Relaxed structures from a DFT study of Rh on Hf's site in HfZrO4 (Cmmm)

They can include metastable forms and reference structures, such as a clean host or a free molecule. Learned potentials proposed many of the starting structures, and made any amorphous part.

A periodic cell (Hf11O48RhZr12, charge +3, net moment 4 μB), relaxed in HSE06 with forces of up to 0.33 eV/Å left:
72
Lattice="6.855 -6.8707 0 -6.855 -6.8707 0 0 0 -9.7154" pbc="T T T"
O 0.029 -12.489 -8.301
O 0.029 -1.255 -8.3
Zr 0.011 -10.23 -8.108
O -3.413 -8.976 -8.092
O 3.451 -8.95 -8.117
O -0.002 -8.189 -8.091
Zr -3.418 -6.872 -8.082
O -0.002 -5.555 -8.091
O -3.413 -4.768 -8.093
O 3.451 -4.795 -8.117
Zr 0.011 -3.512 -8.109
Zr 3.294 -6.872 -8.021
O -1.31 -10.369 -6.492
O 1.334 -10.352 -6.494
Hf -3.414 -10.312 -6.477
O -4.809 -6.872 -6.509
O -2.129 -6.872 -6.469
Hf -0.047 -6.872 -6.45
O 4.766 -6.872 -6.518
Hf 6.836 -6.873 -6.457
Hf -3.413 -3.432 -6.477
O -1.31 -3.375 -6.492
O 1.334 -3.392 -6.494
O 2.07 -6.872 -6.441
O -0.014 -12.452 -4.857
Zr 0.013 -10.304 -4.858
O -3.407 -8.979 -4.858
O 3.419 -8.967 -4.858
O -0.027 -8.21 -4.858
Zr -3.482 -6.872 -4.858
Zr 3.474 -6.872 -4.858
O -0.027 -5.535 -4.858
O -3.407 -4.765 -4.858
O 3.419 -4.777 -4.859
Zr 0.013 -3.441 -4.858
O -0.014 -1.292 -4.857
Hf -0.047 -6.872 -3.265
O 2.07 -6.872 -3.275
Hf 6.835 -6.873 -3.253
O -1.31 -10.368 -3.224
O 1.335 -10.351 -3.222
Hf -3.413 -10.312 -3.24
O -4.808 -6.872 -3.209
O -2.129 -6.872 -3.248
O 4.766 -6.872 -3.198
Hf -3.413 -3.432 -3.24
O -1.309 -3.376 -3.224
O 1.335 -3.393 -3.222
Zr 3.295 -6.872 -1.696
Zr 0.011 -10.233 -1.608
O -3.414 -8.977 -1.624
O 3.451 -8.95 -1.599
O -0.002 -8.19 -1.624
Zr -3.419 -6.872 -1.635
O -0.002 -5.554 -1.625
O -3.414 -4.768 -1.624
O 3.451 -4.794 -1.599
Zr 0.011 -3.509 -1.607
O 0.031 -12.488 -1.416
O 0.031 -1.256 -1.417
Hf -3.42 -10.294 0
O -1.317 -10.299 0
O 1.34 -10.286 0.001
Rh -6.739 -6.872 -0.001
O -4.832 -6.872 -0.002
O -2.121 -6.872 -0.001
Hf -0.026 -6.871 -0.001
O 2.095 -6.872 -0.001
O 4.926 -6.872 -0.001
Hf -3.42 -3.45 -0.001
O 1.341 -3.458 0
O -1.318 -3.445 0

A periodic cell (Hf11O48RhZr12, charge +2, net moment 3 μB), relaxed in HSE06 with forces of up to 0.23 eV/Å left:
72
Lattice="6.855 -6.8707 0 -6.855 -6.8707 0 0 0 -9.7154" pbc="T T T"
O 0 -12.491 -8.285
O 0 -1.253 -8.285
Zr 0.001 -10.247 -8.107
O -3.426 -8.973 -8.098
O 3.428 -8.973 -8.097
O 0.001 -8.198 -8.098
Zr -3.426 -6.872 -8.082
Zr 3.428 -6.872 -8.085
O 0.001 -5.546 -8.098
O -3.426 -4.771 -8.098
O 3.428 -4.771 -8.097
Zr 0.001 -3.496 -8.106
O -1.322 -10.36 -6.491
O 1.323 -10.361 -6.491
O -4.791 -6.872 -6.493
O -2.101 -6.872 -6.482
Hf 0.001 -6.872 -6.467
O 2.105 -6.872 -6.481
O 4.791 -6.872 -6.492
Hf -3.427 -3.437 -6.479
O -1.322 -3.384 -6.491
O 1.323 -3.384 -6.491
Hf 3.428 -3.436 -6.479
Hf 0.001 -0.002 -6.46
O 0.001 -12.44 -4.858
Zr 0.001 -10.306 -4.859
O -3.407 -8.974 -4.858
O 3.409 -8.974 -4.859
O 0.001 -8.205 -4.858
Zr -3.431 -6.872 -4.861
Zr 3.432 -6.872 -4.856
O 0.001 -5.539 -4.858
O -3.408 -4.77 -4.858
O 3.409 -4.77 -4.859
Zr 0.001 -3.438 -4.858
O 0.001 -1.304 -4.858
Hf 0.001 -0.002 -3.257
O -1.321 -10.36 -3.225
O 1.323 -10.36 -3.225
O -4.789 -6.872 -3.224
O -2.104 -6.872 -3.235
Hf 0.001 -6.872 -3.249
O 2.103 -6.872 -3.234
O 4.793 -6.872 -3.223
Hf -3.427 -3.436 -3.238
O -1.321 -3.384 -3.225
O 1.323 -3.384 -3.225
Hf 3.428 -3.438 -3.238
Zr 0.001 -10.247 -1.609
O -3.426 -8.974 -1.619
O 3.428 -8.973 -1.618
O 0 -8.198 -1.619
Zr -3.426 -6.872 -1.631
Zr 3.427 -6.872 -1.634
O 0 -5.546 -1.619
O -3.427 -4.771 -1.619
O 3.428 -4.77 -1.618
Zr 0.001 -3.496 -1.609
O 0.002 -12.491 -1.431
O 0.002 -1.253 -1.431
O -1.326 -10.295 -0.001
O 1.328 -10.295 0
O -4.876 -6.872 0
O -2.117 -6.872 0.001
Hf 0.001 -6.872 0
O 2.119 -6.872 -0.001
O 4.878 -6.872 -0.001
Hf -3.427 -3.436 0
O -1.326 -3.449 -0.001
O 1.328 -3.449 0
Hf 3.428 -3.437 0
Rh 0.001 -0.001 0

A periodic cell (Hf11O48RhZr12, charge +1, net moment 2 μB), relaxed in HSE06:
72
Lattice="6.855 -6.8707 0 -6.855 -6.8707 0 0 0 -9.7154" pbc="T T T"
O 0.001 -12.464 -8.195
O 0.001 -1.281 -8.195
Zr 0.001 -10.301 -8.112
O -3.442 -8.971 -8.101
O 3.444 -8.971 -8.101
O 0.001 -8.201 -8.099
Zr -3.437 -6.872 -8.076
Zr 3.437 -6.872 -8.075
O 0.001 -5.543 -8.1
O -3.442 -4.773 -8.101
O 3.444 -4.773 -8.101
Zr 0.001 -3.441 -8.111
O -1.328 -10.337 -6.489
O 1.329 -10.337 -6.488
O -4.773 -6.872 -6.478
O -2.105 -6.872 -6.491
Hf 0 -6.871 -6.476
O 2.106 -6.872 -6.49
O 4.775 -6.872 -6.477
Hf -3.426 -3.437 -6.479
O -1.328 -3.407 -6.488
O 1.329 -3.407 -6.488
Hf 3.428 -3.437 -6.479
Hf 0.001 -0.001 -6.486
O 0.001 -12.426 -4.859
Zr 0.001 -10.314 -4.858
O -3.41 -8.976 -4.858
O 3.411 -8.976 -4.858
O 0.001 -8.203 -4.858
Zr -3.433 -6.872 -4.858
Zr 3.435 -6.872 -4.858
O 0.001 -5.541 -4.858
O -3.41 -4.768 -4.858
O 3.412 -4.768 -4.858
Zr 0.001 -3.429 -4.858
O 0.001 -1.318 -4.858
O -1.327 -10.337 -3.228
O 1.329 -10.337 -3.228
O -4.773 -6.872 -3.239
O -2.105 -6.872 -3.226
Hf 0.002 -6.872 -3.24
O 2.107 -6.872 -3.226
O 4.775 -6.872 -3.239
Hf -3.427 -3.437 -3.237
O -1.327 -3.407 -3.228
O 1.329 -3.407 -3.228
Hf 3.428 -3.437 -3.238
Hf 0.001 -0.002 -3.228
Zr 0 -10.301 -1.603
O -3.442 -8.971 -1.616
O 3.443 -8.971 -1.616
O 0.001 -8.201 -1.617
Zr -3.435 -6.872 -1.641
Zr 3.438 -6.872 -1.639
O 0.001 -5.543 -1.617
O -3.442 -4.773 -1.615
O 3.443 -4.773 -1.615
Zr 0.001 -3.443 -1.605
O 0.001 -12.464 -1.521
O 0.001 -1.281 -1.521
O -1.335 -10.292 0
O 1.336 -10.292 0
O -4.917 -6.872 -0.001
O -2.135 -6.872 0
Hf 0.001 -6.872 0
O 2.136 -6.872 0
O 4.919 -6.872 -0.001
O -1.334 -3.452 -0.001
O 1.336 -3.452 0
Hf -3.427 -3.437 0
Hf 3.428 -3.437 0
Rh 0.001 -0.001 0

A periodic cell (Hf11O48RhZr12, net moment 1 μB), relaxed in HSE06:
72
Lattice="6.855 -6.8707 0 -6.855 -6.8707 0 0 0 -9.7154" pbc="T T T"
O 0.001 -12.437 -8.153
O 0.001 -1.306 -8.155
Zr 0.001 -10.33 -8.108
O -3.439 -8.975 -8.098
O 3.441 -8.975 -8.098
O 0.001 -8.204 -8.101
Zr -3.465 -6.872 -8.093
Zr 3.465 -6.872 -8.092
O 0.001 -5.539 -8.101
O -3.439 -4.769 -8.098
O 3.441 -4.768 -8.098
Zr 0.001 -3.413 -8.109
O -1.332 -10.323 -6.482
O 1.333 -10.323 -6.482
O -4.767 -6.873 -6.469
O -2.103 -6.872 -6.492
Hf 0.001 -6.872 -6.484
O 2.105 -6.872 -6.493
O 4.769 -6.873 -6.468
Hf -3.427 -3.436 -6.478
O -1.331 -3.42 -6.483
O 1.333 -3.42 -6.483
Hf 3.428 -3.437 -6.478
Hf 0 0 -6.506
O 0.001 -12.419 -4.859
Zr 0.001 -10.321 -4.858
O -3.414 -8.978 -4.858
O 3.415 -8.978 -4.858
O 0.001 -8.202 -4.858
Zr -3.419 -6.872 -4.859
Zr 3.42 -6.872 -4.858
O 0.001 -5.542 -4.858
O -3.413 -4.766 -4.858
O 3.415 -4.766 -4.858
Zr 0.001 -3.422 -4.859
O 0.001 -1.325 -4.858
O -1.332 -10.324 -3.233
O 1.333 -10.324 -3.233
O -4.767 -6.871 -3.248
O -2.103 -6.872 -3.223
Hf 0.001 -6.872 -3.232
O 2.105 -6.872 -3.224
O 4.769 -6.872 -3.247
Hf -3.426 -3.437 -3.238
O -1.331 -3.421 -3.234
O 1.333 -3.421 -3.234
Hf 3.428 -3.437 -3.238
Hf 0.001 -0.002 -3.209
O 0.001 -12.438 -1.561
Zr 0.001 -10.33 -1.607
O -3.439 -8.976 -1.618
O 3.441 -8.976 -1.618
O 0.001 -8.205 -1.615
Zr -3.463 -6.873 -1.623
Zr 3.466 -6.872 -1.623
O 0.001 -5.54 -1.615
O -3.439 -4.769 -1.618
O 3.441 -4.769 -1.618
Zr 0.001 -3.414 -1.608
O 0.001 -1.307 -1.563
O -1.336 -10.291 0
O 1.338 -10.291 0
O -4.869 -6.872 0
O -2.13 -6.872 0
Hf 0.001 -6.872 0
O 2.132 -6.872 0
O 4.87 -6.872 0
O -1.336 -3.453 -0.001
O 1.338 -3.453 0
Hf -3.427 -3.437 0
Hf 3.428 -3.437 0
Rh 0.001 -0.001 0

A periodic cell (Hf11O48RhZr12, charge -1), relaxed in HSE06 with forces of up to 0.13 eV/Å left:
72
Lattice="6.855 -6.8707 0 -6.855 -6.8707 0 0 0 -9.7154" pbc="T T T"
O 0 -12.412 -8.115
Zr 0.001 -10.345 -8.109
O -3.432 -8.981 -8.095
O 3.434 -8.982 -8.094
O 0 -8.205 -8.099
Zr -3.479 -6.871 -8.113
Zr 3.48 -6.872 -8.113
O 0.001 -5.54 -8.099
O -3.431 -4.762 -8.095
O 3.434 -4.763 -8.095
Zr 0 -3.396 -8.108
O 0.001 -1.332 -8.116
O -1.334 -10.315 -6.478
O 1.336 -10.314 -6.478
Hf -6.854 -6.87 -6.524
O -4.76 -6.872 -6.468
O -2.098 -6.872 -6.485
Hf 0 -6.871 -6.488
O 2.1 -6.872 -6.486
O 4.762 -6.872 -6.469
Hf -3.427 -3.437 -6.48
O -1.334 -3.429 -6.478
O 1.336 -3.43 -6.478
Hf 3.428 -3.437 -6.48
O 0.001 -12.416 -4.859
Zr 0.001 -10.324 -4.857
O -3.422 -8.98 -4.858
O 3.424 -8.98 -4.858
O 0.001 -8.204 -4.858
Zr -3.406 -6.872 -4.857
Zr 3.407 -6.872 -4.857
O 0.001 -5.54 -4.858
O -3.422 -4.765 -4.858
O 3.424 -4.765 -4.858
Zr 0.001 -3.418 -4.857
O 0.001 -1.328 -4.858
O -1.334 -10.315 -3.238
O 1.336 -10.315 -3.238
O -4.761 -6.872 -3.248
O -2.098 -6.872 -3.23
Hf 0.001 -6.873 -3.229
O 2.099 -6.872 -3.231
O 4.762 -6.872 -3.248
Hf -3.426 -3.437 -3.236
O -1.334 -3.43 -3.238
O 1.336 -3.43 -3.238
Hf 3.429 -3.437 -3.236
Hf 0 -0.002 -3.188
O 0.001 -12.411 -1.601
Zr 0.001 -10.345 -1.608
O -3.432 -8.981 -1.621
O 3.433 -8.981 -1.622
O 0.001 -8.205 -1.618
Zr -3.478 -6.872 -1.604
Zr 3.48 -6.872 -1.601
O 0.001 -5.539 -1.617
O -3.431 -4.763 -1.621
O 3.432 -4.763 -1.621
Zr 0.001 -3.4 -1.608
O 0.002 -1.333 -1.601
O -1.34 -10.294 -0.001
O 1.341 -10.294 0
O -4.791 -6.872 0
O -2.113 -6.873 -0.001
Hf 0.001 -6.872 0
O 2.115 -6.872 0
O 4.793 -6.872 -0.001
Hf -3.427 -3.437 -0.001
O -1.339 -3.45 -0.001
O 1.341 -3.45 0
Hf 3.428 -3.437 -0.001
Rh 0.001 -0.001 -0.001

A periodic cell (Hf11O48RhZr12, charge -2, net moment 1 μB), relaxed in HSE06 with forces of up to 0.16 eV/Å left:
72
Lattice="6.855 -6.8707 0 -6.855 -6.8707 0 0 0 -9.7154" pbc="T T T"
O -1.341 -3.459 -9.711
O 1.343 -3.459 -9.711
O 0 -12.391 -8.069
Zr 0 -10.363 -8.109
O -3.443 -8.988 -8.089
O 3.445 -8.987 -8.088
O 0 -8.21 -8.099
Zr -3.482 -6.876 -8.12
Zr 3.485 -6.876 -8.119
O 0.001 -5.57 -8.093
O -3.439 -4.765 -8.101
O 3.441 -4.765 -8.101
Zr 0 -3.429 -8.09
O 0 -1.477 -7.867
O -1.338 -10.297 -6.479
O 1.34 -10.297 -6.479
O -4.75 -6.853 -6.467
O -2.097 -6.875 -6.483
Hf 0.001 -6.884 -6.483
O 2.099 -6.875 -6.484
O 4.752 -6.853 -6.467
Hf -3.424 -3.45 -6.476
O -1.351 -3.518 -6.451
O 1.353 -3.518 -6.451
Hf 3.425 -3.45 -6.476
Hf 0.001 -0.004 -6.525
O 0.001 -12.403 -4.857
Zr 0.001 -10.327 -4.856
O -3.448 -8.977 -4.871
O 3.45 -8.977 -4.871
O 0.001 -8.198 -4.861
Zr -3.405 -6.872 -4.857
Zr 3.407 -6.872 -4.858
O 0.001 -5.546 -4.855
Zr 0 -3.418 -4.859
O 0.001 -1.341 -4.859
O -3.448 -4.767 -4.845
O 3.449 -4.767 -4.845
O -1.351 -10.226 -3.264
O 1.353 -10.226 -3.265
Hf 0 -13.74 -3.191
Hf -3.423 -10.294 -3.24
Hf 3.426 -10.294 -3.24
O -4.751 -6.891 -3.249
O -2.097 -6.869 -3.232
Hf 0 -6.86 -3.233
O 2.099 -6.869 -3.233
O 4.752 -6.891 -3.249
O -1.338 -3.447 -3.237
O 1.34 -3.447 -3.237
O 0.001 -12.267 -1.849
Zr 0.002 -10.315 -1.627
O -3.44 -8.979 -1.615
O 3.44 -8.979 -1.615
O 0.001 -8.174 -1.623
Zr -3.483 -6.867 -1.597
Zr 3.484 -6.868 -1.597
O 0.001 -5.534 -1.617
O -3.443 -4.757 -1.628
O 3.444 -4.757 -1.628
Zr 0.001 -3.381 -1.607
O 0.001 -1.353 -1.647
O -1.341 -10.285 -0.005
O 1.343 -10.285 -0.005
O -4.752 -6.872 0
O -2.103 -6.872 -0.001
Hf 0.001 -6.872 -0.001
O 2.105 -6.872 0
O 4.754 -6.872 -0.001
Hf -3.427 -3.437 -0.001
Hf 3.428 -3.437 -0.001
Rh 0.001 -0.001 0

A periodic cell (Hf11O48RhZr12, charge -3, net moment 2 μB), relaxed in HSE06 with forces of up to 0.18 eV/Å left:
72
Lattice="6.855 -6.8707 0 -6.855 -6.8707 0 0 0 -9.7154" pbc="T T T"
O 1.348 -10.273 -9.714
O -4.643 -6.872 -9.714
Zr 0 -10.327 -8.098
O -3.441 -8.987 -8.092
O 3.444 -8.986 -8.092
O 0 -8.184 -8.09
Zr -3.464 -6.871 -8.124
Zr 3.47 -6.872 -8.124
O 0 -5.561 -8.09
O -3.439 -4.757 -8.093
O 3.443 -4.757 -8.093
Zr 0 -3.419 -8.1
O 0 -12.267 -7.876
O 0 -1.478 -7.875
O -1.353 -10.23 -6.456
O 1.354 -10.23 -6.457
Hf -6.853 -6.871 -6.535
O -4.742 -6.872 -6.468
O -2.088 -6.872 -6.465
Hf 0.001 -6.873 -6.476
O 2.091 -6.872 -6.467
O 4.744 -6.872 -6.468
O -1.35 -3.514 -6.456
O 1.352 -3.514 -6.456
Hf -3.427 -3.437 -6.475
Hf 3.428 -3.437 -6.475
O 0.001 -12.394 -4.857
Zr 0.001 -10.331 -4.861
O -3.466 -8.979 -4.859
O 3.468 -8.978 -4.859
O 0.001 -8.197 -4.858
Zr -3.409 -6.872 -4.857
Zr 3.411 -6.872 -4.858
O 0.001 -5.547 -4.858
O -3.466 -4.766 -4.858
O 3.468 -4.766 -4.857
Zr 0 -3.413 -4.854
O 0.001 -1.35 -4.859
O -1.351 -10.23 -3.26
O 1.352 -10.23 -3.26
O 2.09 -6.872 -3.251
O -1.353 -3.513 -3.259
O 1.354 -3.514 -3.259
O -4.743 -6.873 -3.248
O -2.089 -6.872 -3.249
Hf 0 -6.871 -3.24
O 4.744 -6.872 -3.248
Hf -3.427 -3.436 -3.241
Hf 3.429 -3.437 -3.24
Hf -0.001 -0.002 -3.181
O 0.002 -12.266 -1.841
O 0.002 -1.477 -1.839
Zr 0.002 -10.326 -1.618
O -3.441 -8.986 -1.623
O 3.441 -8.987 -1.623
O 0.002 -8.183 -1.626
Zr -3.468 -6.872 -1.593
Zr 3.465 -6.873 -1.592
O 0.002 -5.56 -1.626
O -3.442 -4.758 -1.624
O 3.442 -4.758 -1.624
Zr 0.001 -3.417 -1.618
O -1.347 -10.273 0
O -2.071 -6.872 -0.001
Hf 0.001 -6.872 -0.001
O 2.072 -6.872 0
O 4.645 -6.872 -0.002
O -1.347 -3.471 -0.002
O 1.349 -3.471 -0.001
Hf -3.427 -3.437 0
Hf 3.429 -3.437 -0.001
Rh 0.001 -0.001 0

A periodic cell (Hf11O48RhZr12, charge -4, net moment 1 μB), relaxed in HSE06 with forces of up to 0.15 eV/Å left:
72
Lattice="6.855 -6.8707 0 -6.855 -6.8707 0 0 0 -9.7154" pbc="T T T"
Hf -3.438 -10.282 -9.713
O -1.354 -10.297 -9.703
O 1.354 -10.258 -9.708
Hf 3.432 -10.282 -9.71
O -1.342 -3.448 -9.699
O 4.642 -7.021 -9.505
Zr 0.009 -10.351 -8.09
O -3.447 -9 -8.075
O 0.002 -8.192 -8.083
Zr -3.529 -6.882 -8.145
Zr 3.304 -6.899 -8.084
O 0.01 -5.568 -8.1
O -3.447 -4.768 -8.111
O 3.406 -4.77 -8.109
Zr 0.013 -3.401 -8.095
O 3.376 -9.018 -8.049
O 0.011 -12.288 -7.914
O 0.018 -1.496 -7.834
Hf 6.803 -6.869 -6.564
O -1.35 -10.26 -6.465
O -4.76 -6.866 -6.46
O -2.107 -6.865 -6.495
Hf -0.057 -6.858 -6.477
O 4.699 -6.852 -6.473
Hf -3.429 -3.486 -6.463
O -1.358 -3.548 -6.455
Hf 3.434 -3.476 -6.474
O 1.346 -10.259 -6.442
O 2.022 -6.888 -6.424
O 1.359 -3.534 -6.44
O 0.002 -12.383 -4.869
Zr 0.006 -10.325 -4.852
O -3.397 -9.009 -4.874
O 3.465 -8.996 -4.887
O -0.066 -8.201 -4.858
Zr -3.397 -6.892 -4.858
Zr -0.004 -3.407 -4.861
O -0.005 -1.359 -4.863
Zr 3.374 -6.88 -4.839
O -0.008 -5.551 -4.838
O -3.477 -4.779 -4.818
O 3.438 -4.771 -4.841
O 4.758 -6.928 -3.365
O 1.363 -10.11 -3.298
O -4.723 -7.054 -3.321
O -1.35 -3.482 -3.262
O 1.348 -3.484 -3.253
Hf -0.002 -13.729 -3.225
O -1.342 -10.359 -3.218
Hf -3.437 -10.292 -3.233
Hf 3.42 -10.266 -3.237
O -2.09 -6.863 -3.237
Hf 0.015 -6.887 -3.212
O 2.11 -6.879 -3.212
O 0.685 -12.242 -1.986
O -0.007 -1.427 -1.798
Zr 0.022 -10.411 -1.619
O -3.425 -8.984 -1.622
O 3.498 -8.966 -1.611
O -0.012 -8.227 -1.619
Zr -3.562 -6.835 -1.604
Zr 3.659 -6.831 -1.567
O -0.015 -5.556 -1.62
O -3.415 -4.732 -1.625
O 3.402 -4.748 -1.611
Zr -0.014 -3.369 -1.621
Rh 6.188 -6.205 -0.711
O -4.682 -6.912 -0.002
O -2.099 -6.878 -0.015
Hf -0.02 -6.893 -0.018
O 2.073 -6.875 -0.035
O 1.338 -3.443 -0.007

A periodic cell (Hf11O48RhZr12, charge -5), relaxed in HSE06 with forces of up to 0.15 eV/Å left:
72
Lattice="6.855 -6.8707 0 -6.855 -6.8707 0 0 0 -9.7154" pbc="T T T"
O 1.353 -10.241 -9.7
O -4.694 -6.93 -9.704
O -1.344 -3.445 -9.701
O 1.334 -3.45 -9.706
O -1.384 -10.107 -9.648
O 4.691 -6.917 -9.515
Zr -0.008 -10.366 -8.101
O -3.491 -8.988 -8.055
O 3.408 -8.997 -8.052
O 0.03 -8.199 -8.058
Zr -3.526 -6.874 -8.144
Zr 3.332 -6.882 -8.102
O 0.001 -5.577 -8.115
O -3.459 -4.758 -8.119
O 3.415 -4.751 -8.118
Zr 0.005 -3.409 -8.091
O 0.016 -12.298 -7.895
O 0.01 -1.503 -7.805
O -1.358 -10.262 -6.463
O -4.757 -6.854 -6.453
O -2.106 -6.87 -6.503
Hf 6.804 -6.877 -6.522
Hf -0.05 -6.845 -6.479
O 4.702 -6.846 -6.473
O -1.368 -3.568 -6.458
Hf -3.435 -3.484 -6.469
Hf 3.425 -3.476 -6.474
O 1.347 -10.259 -6.447
O 2.033 -6.866 -6.442
O 1.35 -3.558 -6.437
O -3.417 -9.001 -4.884
O 3.457 -8.993 -4.894
O -0.058 -8.211 -4.871
Zr -3.391 -6.881 -4.853
O -0.024 -1.375 -4.863
O 0.003 -12.391 -4.839
Zr 0.009 -10.346 -4.849
Zr 3.37 -6.871 -4.842
O -0.028 -5.574 -4.84
O -3.485 -4.771 -4.823
O 3.456 -4.771 -4.847
Zr -0.019 -3.399 -4.846
O 4.755 -6.952 -3.383
O 1.354 -10.129 -3.296
O -4.719 -7.044 -3.338
O 1.355 -3.583 -3.296
O -1.372 -3.539 -3.269
O -1.359 -10.353 -3.236
Hf 3.411 -10.249 -3.232
O -2.096 -6.867 -3.225
Hf 0.015 -6.917 -3.218
O 2.109 -6.874 -3.224
Hf 3.399 -3.411 -3.242
Hf 6.837 -6.856 -3.125
O 0.104 -1.593 -1.955
O 0.793 -12.264 -1.939
Zr -0.034 -10.475 -1.598
O -3.455 -8.967 -1.64
O 3.516 -8.944 -1.611
O -0.025 -8.245 -1.627
Zr -3.604 -6.812 -1.609
Zr 3.704 -6.779 -1.575
O -0.004 -5.607 -1.612
O -3.398 -4.715 -1.615
O 3.352 -4.717 -1.614
Zr -0.006 -3.459 -1.619
Rh -0.649 -12.91 -0.717
Hf -3.43 -10.253 0.001
Hf 3.422 -10.259 0.001
Hf -0.018 -6.953 -0.013
O -2.107 -6.88 -0.017
O 2.088 -6.887 -0.035

A periodic cell (Hf11O48RhZr12, charge +3), relaxed in DD-RSH-CAM with forces of up to 0.17 eV/Å left:
72
Lattice="6.855 -6.8707 0 -6.855 -6.8707 0 0 0 -9.7154" pbc="T T T"
O 0.002 -12.5 -8.259
O 0 -1.242 -8.257
Zr 0 -10.246 -8.113
O -3.449 -8.964 -8.107
O 3.45 -8.963 -8.105
O 0.001 -8.187 -8.097
O 0.001 -5.554 -8.095
O -3.448 -4.782 -8.105
O 3.451 -4.782 -8.107
Zr 0.001 -3.491 -8.11
Zr -3.365 -6.872 -8.043
Zr 3.369 -6.874 -8.044
O -1.319 -10.343 -6.494
O 1.319 -10.344 -6.495
O -4.779 -6.873 -6.504
O -2.112 -6.871 -6.474
Hf 0.001 -6.872 -6.459
O 2.114 -6.871 -6.474
O 4.78 -6.872 -6.503
Hf -3.427 -3.437 -6.478
O -1.32 -3.4 -6.493
O 1.321 -3.399 -6.492
Hf 3.429 -3.436 -6.477
Hf 0.001 -0.004 -6.456
O 0.001 -12.442 -4.857
Zr 0.001 -10.31 -4.858
O -3.416 -8.974 -4.858
O 3.417 -8.974 -4.859
O 0.001 -8.2 -4.858
Zr -3.475 -6.871 -4.858
Zr 3.476 -6.871 -4.859
O 0.001 -5.545 -4.858
O -3.415 -4.77 -4.858
O 3.416 -4.77 -4.858
Zr 0.001 -3.44 -4.858
O 0.001 -1.305 -4.857
Hf 0.001 -6.872 -3.257
Hf 0 -0.005 -3.257
O -1.318 -10.344 -3.221
O 1.321 -10.343 -3.222
O -4.778 -6.872 -3.213
O -2.112 -6.872 -3.243
O 2.114 -6.871 -3.242
O 4.78 -6.873 -3.212
Hf -3.427 -3.436 -3.24
O -1.32 -3.399 -3.224
O 1.322 -3.4 -3.223
Hf 3.429 -3.437 -3.239
Zr -3.367 -6.874 -1.673
Zr 3.367 -6.872 -1.673
Zr 0.001 -10.247 -1.603
O -3.448 -8.964 -1.611
O 3.45 -8.964 -1.609
O 0 -8.187 -1.62
O 0.001 -5.554 -1.621
O -3.449 -4.782 -1.609
O 3.449 -4.782 -1.611
Zr 0 -3.489 -1.605
O 0 -12.5 -1.456
O 0.001 -1.244 -1.458
Rh 0.001 -13.737 0.001
O -1.326 -10.285 -0.001
O 1.328 -10.285 0.001
O -5.024 -6.877 -0.002
O -2.14 -6.872 -0.001
Hf 0.001 -6.867 -0.001
O 2.142 -6.872 0
O 5.025 -6.877 0
O -1.325 -3.458 0.001
O 1.327 -3.458 -0.001
Hf -3.427 -3.438 0.001
Hf 3.429 -3.439 -0.001

A periodic cell (Hf11O48RhZr12, charge +3, net moment 2 μB), relaxed in DD-RSH-CAM with forces of up to 0.23 eV/Å left:
72
Lattice="6.855 -6.8707 0 -6.855 -6.8707 0 0 0 -9.7154" pbc="T T T"
O -1.327 -10.29 -9.699
O 1.326 -10.291 -9.7
O -1.328 -3.456 -9.697
O 1.327 -3.455 -9.697
O -0.009 -12.478 -8.23
O -0.01 -1.264 -8.234
Zr -0.002 -10.154 -8.101
O -3.449 -8.953 -8.116
O 3.446 -8.955 -8.114
O 0.003 -8.162 -8.092
O 0.002 -5.587 -8.091
O -3.453 -4.792 -8.115
O 3.449 -4.789 -8.112
Zr -0.002 -3.592 -8.103
Zr -3.294 -6.873 -8.03
Zr 3.303 -6.873 -8.029
O -1.324 -10.329 -6.496
O 1.322 -10.335 -6.498
O -4.793 -6.875 -6.534
O -2.096 -6.873 -6.454
O 2.1 -6.873 -6.453
O 4.791 -6.875 -6.526
Hf -3.427 -3.436 -6.476
O -1.321 -3.415 -6.498
O 1.319 -3.408 -6.5
Hf 3.425 -3.436 -6.476
Hf 0.003 -6.877 -6.426
Hf -0.002 -0.005 -6.295
O -3.433 -8.974 -4.867
O 3.431 -8.974 -4.867
O 0.004 -8.205 -4.859
Zr -3.506 -6.871 -4.861
Zr 3.505 -6.871 -4.858
O 0.004 -5.541 -4.864
O -3.433 -4.769 -4.869
O 3.431 -4.769 -4.869
O 0.002 -12.429 -4.818
Zr 0 -10.306 -4.847
Zr 0 -3.444 -4.843
O 0.001 -1.317 -4.815
O -2.093 -6.875 -3.29
Hf 0.005 -6.874 -3.253
O 2.103 -6.874 -3.279
O -1.328 -10.315 -3.233
O 1.328 -10.316 -3.231
O -4.753 -6.869 -3.223
O 4.759 -6.869 -3.223
Hf -3.427 -3.439 -3.248
O -1.327 -3.428 -3.229
O 1.327 -3.428 -3.227
Hf 3.426 -3.437 -3.248
Hf -6.851 -6.871 -3.111
Zr -3.308 -6.871 -1.721
Zr 3.326 -6.871 -1.713
Zr -0.001 -10.319 -1.61
O -3.447 -8.957 -1.609
O 3.451 -8.959 -1.609
O 0 -8.19 -1.629
O 0.001 -5.556 -1.626
O -3.448 -4.786 -1.608
O 3.452 -4.784 -1.608
Zr -0.001 -3.418 -1.606
O 0.001 -12.431 -1.532
O 0.001 -1.306 -1.534
O -4.913 -6.87 -0.029
O -2.12 -6.87 -0.008
Hf 0.004 -6.869 -0.047
O 2.127 -6.87 -0.007
O 4.929 -6.87 -0.005
Rh 6.853 -6.87 -0.013
Hf -3.428 -3.437 -0.006
Hf 3.427 -3.437 -0.006
